DFT results

- SnSi2CGe2 (space group I-4m2), -0.8% biaxial strain in the (001) plane: PBEsol volume 19 Å³/atom
- Al2Cu (space group P4/mmm): PBEsol volume 16 Å³/atom [experimental value: Al2Cu (I4/mcm): volume = 14.96 Å³/atom (diffraction)]
- B6As (space group R-3m): GLLB-SC hole effective mass mh* harmonically averaged over directions 0.651 mₑ
- CdZnTe2 (space group R-3m): PBEsol density of states N(E) averaged over approximately EF ± 0.2 eV 0.469 states/eV per atom, average band velocity magnitude at EF 5.855 10⁵ m/s
- CoCr2O4 (space group F-43m), under biaxial strain of -2.25% in the (111) plane: PBE net magnetization 0.9 Bohr magnetons per atom [experimental value: unstrained CoCr2O4 (normal cubic spinel, Fd-3m): saturation moment per atom = 0.01143 μB (single crystal, magnetometry)]
- Cr4MnBi2 (space group I4/mcm): PBE formation energy per atom 0.5 eV atom⁻¹
- 6H-BaTiO3, +1% [0001] uniaxial strain: SevenNet-0+D3(BJ) (machine-learned potential) volume 13 Å³/atom [experimental value: unstrained BaTiO3 (P63/mmc): volume = 13.21 Å³/atom (296 K, diffraction)]
- Bi2SbAsSe3Te3, atomically thin sheet, under an in-plane biaxial strain of +1%: PET-OMat-S (machine-learned potential) strain energy 1.269 meV atom⁻¹, avg. in-plane σ2D (tension > 0) 0.644 N/m
- B2 CsAu: PBE volume 42 Å³/atom [experimental value: volume = 38.71 Å³/atom (diffraction)]
- Cs2RbFeF5 (space group P4/mbm): PBE+U lattice constant a 7.899 Å, unit cell dimension c 6.876 Å
- ordered Hf0.75Zr0.25Se2 (space group C2/m), under biaxial strain of -1.6% in the (100) plane: PBE+D3(BJ) volume 24 Å³/atom
- FePtPdNi (space group Pmmm), +1% [001] uniaxial strain: EAM (force field) volume 13 Å³/atom
- Sr2SbVO6 (space group P4/mmm): PBE net magnetization 0.2 Bohr magnetons per atom
- RuTi (space group Pm-3m), on the lattice of RuAl: r2SCAN+rVV10 density of states N(E) averaged over approximately EF ± 0.2 eV 0.224 states/eV per atom, average band velocity magnitude at EF 8.242 10⁵ m/s
- Cu2NiSn (space group Amm2): SevenNet-0 (machine-learned potential) incompressibility 138 GPa
- WSeTe, atomically thin sheet: PBE (remark: without LO-TO splitting) ω_max(Γ) 273 cm-1
- MnFePdCo (space group P4mm): WC net magnetization 2.1 Bohr magnetons per atom
- Ge-III: PET-OMAD-S (machine-learned potential) GH 35.14 GPa, E_VRH 86.83 GPa, energy relative to the diamond cubic phase 113.5 meV atom⁻¹, VRH Poisson's ratio 0.236, theoretical Vickers hardness (Hv, empirical model) 5.306 GPa, longitudinal sound speed in the polycrystalline material 4.129 km/s [experimental value: Ge (Fd-3m): shear modulus = 54.5 GPa (isotropic aggregate from single-crystal elastic data), Young's modulus = 131.6 GPa (isotropic aggregate from single-crystal data), Poisson's ratio = 0.28, longitudinal speed of sound = 5.5 km/s (single crystal); Ge (diamond, Fd-3m): Knoop hardness = 780 kgf/mm² (300 K)]
- GdIr4Sn6 (space group I-42m): PBE+U net magnetization 0.0 Bohr magnetons per atom
- GaAlInB5N8 (space group Pm): GLLB-SC average electron effective mass 0.67 mₑ
- InF3 (space group Pm-3m), (110) biaxial strain, ε∥ = -3%, ε⊥ = 0: HSE06@PBE calculated direct band gap 6.924 eV [experimental value: unstrained InF3 (R-3c): band gap = 8.2 eV]
- B4N3P (space group P-6m2): MACE-MPA-0+D3(BJ) (machine-learned potential) formation energy per atom -0.4 eV atom⁻¹
- Pb3Si5 (space group C222): PBEsol volume 21 Å³/atom
- Rh (space group Fm-3m): SevenNet-l3i5 (machine-learned potential) incompressibility 269 GPa [experimental value: bulk modulus = 270.4 GPa (298 K, isothermal)]
- ScIn2AlO6 (space group Cm), under biaxial strain of +1% in the (010) plane: LDA average electron effective mass 0.32 mₑ
- HfZrO4 (space group P-4m2), +2% biaxial strain in the (001) plane: PBEsol out-of-plane strain ε⊥ for the (001) orientation -0.756 %
- Au3CuSn4 (space group C2/m), under biaxial strain of -1% in the (001) plane: r2SCAN density of states N(E) averaged over approximately EF ± 0.2 eV 0.319 states/eV per atom, strain energy 1.694 meV atom⁻¹, mean in-plane stress σ∥ (positive = tensile) -1.139 GPa
- magnesite (MgCO3), +1.2% [11-20] uniaxial strain: PET-OMat-S (machine-learned potential) volume 10 Å³/atom [experimental value: unstrained MgCO3 (R-3c): volume = 9.30 Å³/atom (diffraction)]
- TiGe (space group P4/nmm): PBE formation energy per atom -0.4 eV atom⁻¹
- Al4B3P7 (space group Cm): PBE (remark: doubtful) hole effective mass mh* harmonically averaged over directions 0.356 mₑ
- MnFePtNi (space group Cmmm), pressure: 1.5 GPa: r2SCAN net magnetization 1.6 Bohr magnetons per atom
- LaLuO3 (space group P2_1/m): MACE-MPA-0 (machine-learned potential) (remark: without LO-TO splitting) ω_max(Γ) 529 cm-1